Simulation summary

Pt by MACE-MPA-0 (machine-learned potential) -> arithmetic mean of the Voigt and Reuss shear moduli 49.09 GPa, VRH Young's modulus 138.2 GPa, single-crystal elastic constant C11 292.8 GPa, single-crystal elastic constant C12 228.8 GPa, single-crystal elastic constant C44 65.45 GPa, Poisson's ratio (Voigt–Reuss–Hill average) 0.408 [measured: shear modulus 61 GPa (fcc), Young's modulus 167 GPa (293 K), C11 347 GPa (cubic, single crystal, 298 K), C12 251 GPa (cubic, single crystal, 298 K), C44 77 GPa (extrapolated to 0 K), Poisson's ratio 0.39 (fcc, 293 K)]
Mo2WN3 (P-6m2, hexagonal) by PET-MAD-S 1.6 (machine-learned potential) -> arithmetic mean of the Voigt and Reuss shear moduli 173.8 GPa, VRH Young's modulus 438.4 GPa, single-crystal elastic constant C11 470.8 GPa, single-crystal elastic constant C12 204.6 GPa, single-crystal elastic constant C13 210.1 GPa, single-crystal elastic constant C33 575.5 GPa
wurtzite ZnSe (P6_3mc, hexagonal) by DFT-PBE -> arithmetic mean of the Voigt and Reuss shear moduli 26.68 GPa, VRH Young's modulus 69.22 GPa, single-crystal elastic constant C11 94.58 GPa, single-crystal elastic constant C12 42.32 GPa, single-crystal elastic constant C13 31.28 GPa [measured: ZnSe (F-43m): shear modulus 29.1 GPa, Young's modulus 69 GPa]
cubic TiBaO3 by PET-OMAD-S (machine-learned potential) -> arithmetic mean of the Voigt and Reuss shear moduli 110.2 GPa, VRH Young's modulus 272.1 GPa, single-crystal elastic constant C11 295.9 GPa, single-crystal elastic constant C12 108.0 GPa, single-crystal elastic constant C44 122.6 GPa [measured: Young's modulus 120 GPa (cubic, ceramic, above Tc), C11 214 GPa (cubic), C12 140 GPa (cubic), C44 108 GPa (cubic, single crystal, paraelectric phase); TiBaO3 (P4mm): shear modulus 38 GPa (ceramic, 298 K, about 99% dense, ultrasonic)]
Sn2GaCuO6 (R3, rhombohedral) by MACE-MPA-0 (machine-learned potential) -> arithmetic mean of the Voigt and Reuss shear moduli 50.74 GPa, VRH Young's modulus 136.8 GPa, single-crystal elastic constant C11 266.3 GPa, single-crystal elastic constant C12 143.0 GPa, single-crystal elastic constant C13 91.70 GPa, single-crystal elastic constant C33 197.7 GPa
Zr6CB5 (C2/m, monoclinic) by SevenNet-l3i5 (machine-learned potential) -> arithmetic mean of the Voigt and Reuss shear moduli 99.95 GPa, VRH Young's modulus 253.8 GPa
Ti2InCN2 (Cm) by PET-OMat-S (machine-learned potential) -> arithmetic mean of the Voigt and Reuss shear moduli 95.42 GPa, VRH Young's modulus 246.6 GPa
Y2GeSiO7 (Cm) by MACE-MPA-0 (machine-learned potential) -> arithmetic mean of the Voigt and Reuss shear moduli 50.30 GPa, VRH Young's modulus 133.3 GPa
CuCo3 (Cmmm, orthorhombic) by EAM (force field) -> arithmetic mean of the Voigt and Reuss shear moduli 62.08 GPa, VRH Young's modulus 165.7 GPa, Poisson's ratio (Voigt–Reuss–Hill average) 0.334, polycrystalline longitudinal sound velocity 5.313 km/s, polycrystalline shear wave velocity 2.651 km/s, Debye characteristic temperature from elastic data 394.6 K
NbYMg2O6 (Cc, monoclinic) by MACE-MPA-0 (machine-learned potential) -> arithmetic mean of the Voigt and Reuss shear moduli 32.85 GPa, VRH Young's modulus 88.63 GPa, Poisson's ratio (Voigt–Reuss–Hill average) 0.349, polycrystalline longitudinal sound velocity 5.954 km/s, polycrystalline shear wave velocity 2.867 km/s, Debye characteristic temperature from elastic data 402.4 K
diamond-cubic Ge (Fd-3m) by SevenNet-l3i5 (machine-learned potential) -> arithmetic mean of the Voigt and Reuss shear moduli 26.77 GPa, VRH Young's modulus 69.96 GPa, single-crystal elastic constant C11 92.59 GPa, single-crystal elastic constant C12 44.19 GPa, single-crystal elastic constant C44 28.63 GPa, Poisson's ratio (Voigt–Reuss–Hill average) 0.307 [measured: shear modulus 53.82 GPa (298 K, quasi-isotropic), Young's modulus 130 GPa, C11 129.2 GPa (single crystal, 293 K, ultrasonic), C12 48.3 GPa (single crystal, 300 K), C44 67.1 GPa (single crystal, 298 K), Poisson's ratio 0.207 (isotropic average of measured elastic constants)]
BP (P6_3/mmc, hexagonal) by GFN1-xTB (tight binding) -> arithmetic mean of the Voigt and Reuss shear moduli 39.04 GPa, VRH Young's modulus 100.1 GPa, energy per atom referenced to the P-6m2 structure -1.51 meV atom⁻¹, Poisson's ratio (Voigt–Reuss–Hill average) 0.282 [measured: BP (F-43m): shear modulus 136 GPa, Young's modulus 324 GPa, Poisson's ratio 0.19]
In3Al2P2Sb3 (Imm2) by PET-OMAD-S (machine-learned potential) -> arithmetic mean of the Voigt and Reuss shear moduli 22.77 GPa, VRH Young's modulus 59.91 GPa, Poisson's ratio (Voigt–Reuss–Hill average) 0.315, empirical Vickers hardness estimate 3.439 GPa, polycrystalline longitudinal sound velocity 4.172 km/s, polycrystalline shear wave velocity 2.167 km/s
ordered PdGe0.5Si0.5 (Pmc2_1, orthorhombic) by SevenNet-0 (machine-learned potential) -> arithmetic mean of the Voigt and Reuss shear moduli 22.49 GPa, VRH Young's modulus 63.60 GPa
Ta6CN2 (P312, trigonal) by PET-MAD-S 1.6 (machine-learned potential) -> arithmetic mean of the Voigt and Reuss shear moduli 122.6 GPa, VRH Young's modulus 315.2 GPa, single-crystal elastic constant C11 382.5 GPa, single-crystal elastic constant C12 143.7 GPa, single-crystal elastic constant C13 194.3 GPa, single-crystal elastic constant C33 376.1 GPa
rock-salt YN (Fm-3m, cubic) by DFT-PBEsol -> arithmetic mean of the Voigt and Reuss shear moduli 128.7 GPa, VRH Young's modulus 308.7 GPa, single-crystal elastic constant C11 348.3 GPa, single-crystal elastic constant C12 82.40 GPa, single-crystal elastic constant C44 125.9 GPa, Poisson's ratio (Voigt–Reuss–Hill average) 0.199
hcp Pd (P6_3/mmc, hexagonal) by MEAM (force field) -> arithmetic mean of the Voigt and Reuss shear moduli 52.82 GPa, VRH Young's modulus 145.3 GPa, single-crystal elastic constant C11 283.4 GPa, single-crystal elastic constant C12 169.7 GPa, single-crystal elastic constant C13 139.8 GPa, single-crystal elastic constant C33 287.4 GPa [measured: Pd (fcc, Fm-3m): shear modulus 43.6 GPa (298 K, annealed), Young's modulus 124 GPa]
Cd2SSe (P-4m2) by Stillinger-Weber (force field) -> arithmetic mean of the Voigt and Reuss shear moduli 35.89 GPa, VRH Young's modulus 89.03 GPa, single-crystal elastic constant C11 107.6 GPa, single-crystal elastic constant C12 26.49 GPa, single-crystal elastic constant C13 37.38 GPa, single-crystal elastic constant C33 96.95 GPa
Nb3HfN4 (P-6m2, hexagonal) by MACE-MPA-0 (machine-learned potential) -> arithmetic mean of the Voigt and Reuss shear moduli 178.6 GPa, VRH Young's modulus 455.7 GPa, single-crystal elastic constant C11 580.0 GPa, single-crystal elastic constant C12 194.7 GPa, single-crystal elastic constant C13 239.0 GPa, single-crystal elastic constant C33 544.7 GPa
InP by PET-OMAD-S (machine-learned potential) -> arithmetic mean of the Voigt and Reuss shear moduli 31.61 GPa, VRH Young's modulus 81.32 GPa, single-crystal elastic constant C11 90.39 GPa, single-crystal elastic constant C12 49.95 GPa, single-crystal elastic constant C44 42.64 GPa [measured: shear modulus 34 GPa, Young's modulus 86 GPa, C11 101.1 GPa (zincblende, 300 K), C12 57.6 GPa (cubic ZnS structure), C44 46 GPa (cubic ZnS structure)]
NiCo2Fe (I4/mmm, tetragonal) by SevenNet-l3i5 (machine-learned potential) -> arithmetic mean of the Voigt and Reuss shear moduli 95.37 GPa, VRH Young's modulus 247.7 GPa, single-crystal elastic constant C11 261.5 GPa, single-crystal elastic constant C12 200.2 GPa, single-crystal elastic constant C13 152.3 GPa, single-crystal elastic constant C33 312.8 GPa
zinc-blende SiGe (F-43m), at 4 GPa by DFT-PBEsol -> arithmetic mean of the Voigt and Reuss shear moduli 58.10 GPa, VRH Young's modulus 145.8 GPa, single-crystal elastic constant C11 155.9 GPa, single-crystal elastic constant C12 71.03 GPa, single-crystal elastic constant C44 71.70 GPa
ordered Ni2Ge0.5Sn0.5 (P-6m2, hexagonal) by SevenNet-l3i5 (machine-learned potential) -> arithmetic mean of the Voigt and Reuss shear moduli 14.57 GPa, VRH Young's modulus 42.40 GPa, single-crystal elastic constant C11 197.9 GPa, single-crystal elastic constant C12 191.0 GPa, single-crystal elastic constant C13 94.45 GPa, single-crystal elastic constant C33 264.8 GPa
Al5W (P6_322, hexagonal) by EAM (force field) -> arithmetic mean of the Voigt and Reuss shear moduli 23.32 GPa, VRH Young's modulus 63.33 GPa, single-crystal elastic constant C11 117.2 GPa, single-crystal elastic constant C12 66.64 GPa, single-crystal elastic constant C13 46.95 GPa, single-crystal elastic constant C33 113.9 GPa